Simulation summary

LaAuOS (Cmme); evGW0@PBEsol; calculated smallest direct gap 1.554 eV
As4Ca3P2Sr3 (P-62m, #189); HSE; calculated smallest direct gap 1.494 eV
Mg2SiO4 (Fddd); DD-r2SCANH; calculated smallest direct gap 8.312 eV [observed: Mg2SiO4 (forsterite, Pnma): band gap = 7.8 eV]
trirutile magnesium tantalate, +3% (001) biaxial strain; RS-DDH; calculated smallest direct gap 4.792 eV [observed: unstrained MgTa2O6 (P42/mnm): band gap = 4.28 eV (absorption edge in optical transmission)]
tin lead scandium iodide SnPbScI7 (Cm, #8); TPSS; calculated smallest direct gap 1.807 eV
BeSeTe2Zn2 (P63mc, #186), lattice fixed to that of BeZn2STe2; PBEsol+D3(BJ); calculated smallest direct gap 0.914 eV
GaPS2Se2 (C2, #5); DD-RSH-CAM; calculated smallest direct gap 3.463 eV
scandium gallium nitride ScGaN2 (Cm, #8), under uniaxial strain of +2% in the [010] direction; HSE; calculated smallest direct gap 2.864 eV; energy relative to the unstrained cell 3.000 meV/atom; uniaxial stress, positive in tension 3.808 GPa
strontium hafnium fluoride SrHfF6 (Fm-3m, #225), Fm-3m starting geometry; r²SCAN; calculated smallest direct gap 8.052 eV
AgHS (Aem2, #39); evGW0@PBEsol; calculated smallest direct gap 3.870 eV
Mg4ZnO5 (R-3m); HSE; calculated smallest direct gap 5.313 eV
CdCu2SSeSiTe2 (Cm, #8); DD-r2SCANH; calculated smallest direct gap 1.311 eV